Task: estimate the HSEsol result for A15 trimolybdenum silicide (Pm-3n).
Answer: mean atomic volume 14.1 Å³/atom
In experiments on Mo3Si (Pm-3n), the volume is 14.64 Å³/atom (diffraction).

Task: estimate the OFR2 result for Hf4Pd intermetallic (I4/mmm) (remark: doubtful: it includes the strain energy of another functional's geometry).
Answer: heat of formation -0.26 eV per atom

Q: What does DFT (PBEsol) give for BrFRb (I4/mmm)?
A: The CBM effective mass is 1.03 m_e.

Task: estimate the WC result for silver indium diselenide (R-3m).
Answer: bulk modulus B 74 GPa
As measured, AgInSe2 (chalcopyrite, I-42d) has a bulk modulus of 42 GPa.

Q: What does SCAN+rVV10 give for barium calcium sulfide (Ba3Ca3S5) (Cm) (1 + 1 superlattice)?
A: The computed bandgap energy is 0.00 eV.

Task: estimate the r2SCAN meta-GGA result for LaYNi2Au intermetallic (Pmma) (2 + 2 superlattice).
Answer: mean atomic volume 20.2 Å³/atom

Task: estimate the WC result for lanthanum niobate (Cmc21) (remark: doubtful: it includes the strain energy of another functional's geometry).
Answer: heat of formation -3.26 eV per atom

Q: What does HSE06 hybrid DFT give for CdP2Sb2Zn (Pm) (1 + 1 superlattice)?
A: The heat of formation is 0.20 eV per atom.